As measured, bulk CdTeMoO6 (tetragonal, P-421m) has a band gap of 3.59 eV. We ran HSE06@PBE on a nanosheet of CdTeMoO6 (space group P-421m) (1-layer slab) and found that its calculated band gap is 4.65 eV. When WMoTe4 (space group Pm) is calculated with vdW-DF-cx, the calculated band gap is 0.00 eV. Measurements on bulk AlP (F-43m) find a band gap of 2.45 eV (300 K, indirect absorption edge). We ran hybrid DFT (HSE06) on the B3 aluminum phosphide (110) surface (11.6 Å thin film) and found that its calculated band gap is 1.94 eV. When a nanosheet of InGaSe2 (space group R3m) (N = 3 layers) is calculated with DFT-LDA, the calculated band gap is 0.62 eV. We ran HSE06@PBE on the (100) surface of BiSbSe3 (space group Pnma) (5.8 Å film) and found that its calculated band gap is 1.39 eV. We ran TPSS on TiBe (space group Imma) and found that its calculated band gap is 0.00 eV. As measured, bulk Fe (Im-3m) has a band gap of 0 eV (a metal, no gap). When the (001) surface of bcc Fe (space group Im-3m) (7.1 Å film) is calculated with DFT-LDA, the calculated band gap is 0.00 eV. We ran DFT (PBE) on Cd3ZnSe2Te2 (space group Cmm2) and found that its calculated band gap is 0.48 eV. As measured, BN (P-6m2) has an optical gap of 5.83 eV (film, 1 layer, UV-vis absorption). When a sheet of BN (space group P-6m2) (1 layer) is calculated with DFT (PBEsol), the calculated band gap is 4.62 eV. When InSbSeTe2 (space group R3m) is calculated with PBEsol+D3(BJ), the calculated band gap is 0.00 eV. We ran r²SCAN+D3(BJ)-ATM on a nanosheet of Bi2Sb2Se3Te3 (space group Cm) (N = 2 layers) and found that its calculated band gap is 0.80 eV. We ran DFT (PBEsol) on a slab cut parallel to the (100) plane of chromium dioxide (about 9 Å thick, with selenium in place of the outermost oxygen) and found that its calculated band gap is 0.00 eV. We ran DFT-LDA on TaZrTe2S2 (space group P2/m) and found that its calculated band gap is 0.00 eV. When a (10-10) film of MnSb (about 10 Å thick) is calculated with DFT-LDA, the calculated band gap is 0.00 eV. When the BaSrBi (100) surface (space group Imm2) (7.7 Å thin film) is calculated with DFT (PBEsol), the calculated band gap is 0.00 eV. When In0.5Ga0.5N (alloy, wurtzite, P63mc) is measured, the band gap is 1.75 eV (film, 295 K, optical absorption). We ran RPBE on the InGaN2 (010) surface (space group Cm) (6.7 Å thin film) and found that its calculated band gap is 1.00 eV. When the (010) surface of CoNiAs2 (space group Pnnm) (12.5 Å film) is calculated with DFT (PBE), the calculated band gap is 0.00 eV. We ran hybrid DFT (HSE06) on the (11-20) surface of GeMg2Se3 (space group P-3m1) (7.9 Å film) and found that its calculated band gap is 1.91 eV. When the (111) surface of L12 TiNi3 (space group Pm-3m) (8.2 Å film) is calculated with DFT (r2SCAN), the calculated band gap is 0.00 eV. We ran PBE+D4 on a slab cut parallel to the (11-20) plane of Al4PAs2Sb (thickness ≈ 8 Å, indices referred to the ordered cell, N substituted for the outermost Sb) and found that its calculated band gap is 1.24 eV. We ran r²SCAN+D3(BJ)-ATM on WVS4 (space group C2/m) and found that its calculated band gap is 0.00 eV. As measured, AlAs (F-43m) has a band gap of 2.17 eV (298 K). When zinc-blende AlAs (space group F-43m) is calculated with hybrid DFT (HSE06), the calculated band gap is 2.18 eV. We ran hybrid DFT (HSE06) on the Na3In2CoO6 (010) surface (space group C2/m) (9.4 Å thin film) and found that its calculated band gap is 2.81 eV. We ran DFT (PBEsol) on the GeSiO4 (010) surface (space group P21/c) (10.9 Å thin film) and found that its calculated band gap is 2.58 eV. When the ZrSiC2 (11-20) surface (space group P63mc) (6.7 Å thin film) is calculated with HSE06@PBE, the calculated band gap is 1.64 eV. Measurements on Ga2PAs (alloy, F-43m) find a band gap of 2.0 eV (300 K). We ran PBE0@PBE on CuPt-ordered Ga2PAs and found that its calculated band gap is 2.48 eV. When a nanosheet of Si3C5 (space group Cm) (1-layer slab) is calculated with HSE06@PBE (remark: doubtful: the k-points may have missed a band edge, or a crossing of bands), the calculated band gap is 1.64 eV. We ran DFT (PBEsol) on the NaZn2Ga2 (100) surface (space group I4/mmm) (4.0 Å thin film) and found that its calculated band gap is 0.00 eV. Experiment gives GaAs (cubic, F-43m) a band gap of 1.42 eV (direct). When wurtzite gallium arsenide is calculated with MS2, the calculated band gap is 0.85 eV. We ran BLYP on a slab cut parallel to the (110) plane of CoNiAl2 (~8 Å thick) and found that its calculated band gap is 0.00 eV. We ran DFT (PBEsol) on a (010) film of ScInN2 (about 8 Å thick ({110} on the underlying cubic axes), with Y for the outermost Sc) and found that its calculated band gap is 0.00 eV. When a slab cut parallel to the (10-10) plane of cadmium telluride (about 12 Å thick, with selenium in place of the outermost tellurium) is calculated with PBE0@PBE, the calculated band gap is 2.40 eV.